When CaMg₂Sb₂ (P3̄m1, no. 164) (+3% equibiaxial strain in (0001)) is calculated with PET-OMat-S (machine-learned potential), the volume per atom is 30.0 Å^3/atom. In the lab, unstrained CaMg2Sb2 (P-3m1) shows a volume of 28.51 Å³/atom (diffraction). When CsKSe (F4̄3m, no. 216) is calculated with PBEsol+SOC, the directionally averaged hole effective mass (harmonic mean) is 2.485 m_0. We ran HSE06 on Al₂Co₄GeIn (Pmmm, no. 47) (remark: doubtful) and found that its volume per atom is 12.6 Å^3/atom. We ran evGW@r2SCAN on AuGaTi (F4̄3m, no. 216) and found that its calculated direct gap E_g,dir is 1.663 eV. When ordered K₀.₂₅Rb₀.₇₅ClF (Amm2, no. 38) is calculated with r2SCAN, the a is 5.563 Å, the lattice parameter b is 5.562 Å, the c-axis length is 18.67 Å, the density is 2.950 g/cm^3, the mean distance to the closest neighbouring atom is 2.408 Å and the average nearest-neighbor distance for chlorine atoms is 2.091 Å. We ran PBEsol+DMFT on Ag₅Rh (P4/mmm, no. 123) and found that its long-time d-shell moment in the paramagnet (maximum over sites) is 0.357 Bohr magnetons, its maximum instantaneous local moment of a d shell is 1.251 Bohr magnetons and its QP mass enhancement is 1.359. When Al₃MoRhRu₃ (Amm2, no. 38) is calculated with BLYP, the heat of formation is -0.61 eV/atom. When Ta2NbB6 (P6/mmm) is calculated with SevenNet-0 (machine-learned potential), the lowest Γ-point phonon frequency excluding acoustic modes (imaginary reported as negative) is 76.34 1/cm.